Simulation summary

CuPt-ordered In₀.₅Ga₀.₅P [R3m], bands: hse06, direction: fastest, kelvin: 300, field: 20, length: 50, height: 0.35 by ensemble Monte Carlo (on r2SCAN's valleys corrected by HSE06, with an input set by hand) (remark: with an input chosen by hand) -> maximum electron drift velocity 2.03 10⁷ cm/s, field E at which electron vd reaches 90% of v_max 9.2 kV/cm, electric field at peak electron drift velocity 13 kV/cm, percentage fall in electron velocity from its maximum on doubling the field 25 %, electron drift velocity vd at E = 20 kV/cm 1.78 10⁷ cm/s, mean electron energy ⟨E⟩ (F = 20 kV/cm) 0.252 eV
Bi₂SnSb₂ [P3m1], spin polarization neglected by r2SCAN+rVV10 -> E_f 0.0 eV atom⁻¹
pentatitanium trisilicide (Ti₅Si₃) [I4/mcm] by PBEsol -> shear modulus 80 GPa, Young's modulus 204 GPa [measured: Ti5Si3 (Mn5Si3 type, P63/mcm): Young's modulus = 225 GPa; Ti5Si3 (P63/mcm): shear modulus = 96 GPa (single crystal, Hill average of elastic constants measured by resonance)]
monoclinic gallium(III) oxide, temperature: 300 by Boltzmann equation in r2SCAN -> average κL at 300 K (BTE, r2SCAN) 17.63 W/m·K, minimum over directions of the lattice thermal conductivity κl at 300 K from r2SCAN Boltzmann transport 13.71 W/m·K, lattice thermal conductivity anisotropy ratio κ_max/κ_min at 300 K (BTE, r2SCAN) 1.60, mean relative spectral width of the phonon modes at 300 K from Boltzmann transport theory at the r²SCAN level 1.32 %, relative coherence contribution to the lattice thermal conductivity at 300 K (BTE, r2SCAN) 1.75 % [measured: thermal conductivity = 21 W/(m K) (β)]